Calculated properties

## stibnite-type Bi<sub>2</sub>S<sub>3</sub>
r2SCAN+D3(BJ) results
average volume per atom: 25.0 Å³ per atom
measured: volume 25.35 Å³/atom (diffraction)

## GaAgSc [#187], under uniaxial strain of +1.5% in the [1-100] direction, other dimensions fixed
LDA results
lowest q = 0 optical phonon frequency ν<sub>opt</sub> (minus sign if imaginary): 92.52 cm⁻¹

## antifluorite Sr<sub>2</sub>Si, +1.6% isotropic strain within the (001) plane
r2SCAN results
ρ<sub>calc</sub>: 2.959 g/cm^3
mean NN distance: 3.334 angstrom
smallest first-neighbour distance of strontium: 3.334 angstrom
longest center-to-vertex distance in the Sr coordination polyhedron: 3.334 angstrom
ε<sub>zz</sub> (z normal to the (001) plane): -0.481 %

## Ti<sub>3</sub>S [#167]
r2SCAN results
lowest q = 0 optical phonon frequency ν<sub>opt</sub> (minus sign if imaginary): 23.49 cm⁻¹

## CaGa2S2Se2 [Cccm]
optB88-vdW results
average volume per atom: 24.1 Å³ per atom

## SiGeSe<sub>4</sub>O<sub>12</sub> [#2]
r2SCAN+D3(BJ) results
remark: doubtful
hole conductivity effective mass (directional harmonic mean): 3.041 m_0

## Na5Li3S4 [Pm]
r2SCAN results
remark: doubtful: the cell and its end members may not have kept one structure
Li<sub>2</sub>S–Na<sub>2</sub>S mixing energy (Pnma endmembers as reference): 1.174 meV/atom

## Sn<sub>2</sub>GaAlZn<sub>4</sub>Ba<sub>2</sub> [#38]
r2SCAN+D3(BJ) results
formation energy: -0.40 eV per atom

## ZrNiF<sub>6</sub> [#225], +1.5% biaxial (001) strain at constant perpendicular cell length
PBEsol+DMFT results
calculated energy gap: 6.50 eV

## In<sub>2</sub>CdSiO<sub>6</sub> [#146]
r2SCAN results
unit-cell parameter a: 5.308 angstrom
c-axis lattice parameter: 14.07 angstrom
ρ<sub>calc</sub>: 6.763 g/cm^3
mean NN distance: 1.913 angstrom
smallest first-neighbour distance of oxygen: 1.802 angstrom
longest center-to-vertex distance in the O coordination polyhedron: 1.840 angstrom

## Ba4SeTe3 [Pmmm], -2.4% biaxial strain in the (001) plane, other dimensions held
r2SCANh results
calculated energy gap: 2.36 eV

## CaRu2Sb2 [I4/mmm], on the lattice of LaRu2Sb2
r2SCAN results
lowest q = 0 optical phonon frequency ν<sub>opt</sub> (minus sign if imaginary): 100.1 cm⁻¹
300 K lattice-scattering resistivity in the basal plane: 30.20 μΩ·cm
phonon contribution to the c-axis resistivity at 300 K: 16.33 μΩ·cm
λ: 0.251
electron mean free path (EMFP) at 300 K: 9.893 nm

## VCu<sub>3</sub>Se<sub>3</sub>Te [#160]
PET-OMAD-S (machine-learned potential) results
remark: without LO-TO splitting
highest Γ-point phonon frequency: 335 cm⁻¹

## LuMgNO [P4/mmm], +3% biaxial strain in the (110) plane, other dimensions held
HSE06 results
calculated minimum direct band gap: 2.189 eV

## AuVTi<sub>2</sub> [#40]
PBEsol results
formation energy: -0.32 eV per atom

## HfSc<sub>2</sub>N<sub>3</sub> [#71]
AM05 results
DOS within ~0.2 eV of E<sub>F</sub>: 0.178 states/eV per atom

## Rb<sub>5</sub>Cs<sub>3</sub>Se<sub>4</sub> [#6]
HSE06 results
remark: without LO-TO splitting
highest Γ-point phonon frequency: 116 cm⁻¹

## TaTi5Rh2 [P-4m2]
r2SCAN results
ρ<sub>calc</sub>: 8.200 g/cm^3
mean NN distance: 2.578 angstrom
unit-cell parameter a: 5.031 angstrom
c-axis lattice parameter: 5.009 angstrom
mean Ti-site bond distance (CN = 14): 2.919 angstrom

## CrHf<sub>4</sub> [#87], lattice fixed to that of Hf<sub>4</sub>W
HSE06 results
calculated energy gap: 0.00 eV

## Cd<sub>4</sub>MgAgLa [#123]
PET-OMAD-S (machine-learned potential) results
formation energy: -0.13 eV per atom

## Al<sub>2</sub>InScN<sub>4</sub> [#12], at a pressure of 4 GPa
r2SCAN results
remark: without LO-TO splitting
highest Γ-point phonon frequency: 690 cm⁻¹

## AlV<sub>2</sub>C [#160]
r2SCAN results
average volume per atom: 11.8 Å³ per atom

## HfZr3C2N2 [Pmmm]
optB86b-vdW results
remark: doubtful: it includes the strain energy of another functional's geometry
formation energy: -1.55 eV per atom

## GaTa<sub>2</sub>C MAX phase [#194], -2.4% isotropic strain within the (0001) plane
HSE06 results
calculated energy gap: 0.00 eV

## SnWMoSe6 [Cm]
rVV10 results
remark: without LO-TO splitting
highest Γ-point phonon frequency: 280 cm⁻¹

## SnHg3S4 [P-43m]
PBEsol results
remark: doubtful
direction-averaged optical dielectric constant: 10.45
mean long-wavelength refractive index: 3.233

## Pt<sub>3</sub>SrP [#99]
r2SCAN results
DOS within ~0.2 eV of E<sub>F</sub>: 0.564 states/eV per atom
intraband plasma frequency ω<sub>p</sub> (isotropic average): 4.753 eV
intraband plasma energy for polarisation parallel to the basal plane: 4.253 eV
free-carrier plasma energy in the c direction: 5.622 eV
product of resistivity and electron mean free path, averaged over directions: 12.51 10⁻¹⁶ Ω m²
in-plane ρ<sub>0</sub> × λ (⊥ c): 14.01 10⁻¹⁶ Ω m²

## Ir<sub>2</sub>TiSc [#65], lattice fixed to that of ScHfIr<sub>2</sub>
WC results
DOS within ~0.2 eV of E<sub>F</sub>: 0.686 states/eV per atom
average Fermi velocity: 3.957 10⁵ m/s

## YKO<sub>2</sub> [#194]
HSE06 results
calculated energy gap: 5.77 eV

## AlAu<sub>5</sub> [#65]
r2SCAN results
average volume per atom: 17.0 Å³ per atom

## Zn<sub>4</sub>OS<sub>3</sub> [#31]
PBEsol results
remark: without LO-TO splitting
highest Γ-point phonon frequency: 450 cm⁻¹

## TaYO<sub>4</sub> [#119]
DD-r2SCANH results
calculated energy gap: 5.05 eV
measured: TaYO4 (P2/c): optical gap 5.1 eV (at an unstated temperature, from absorption and luminescence, on a powder)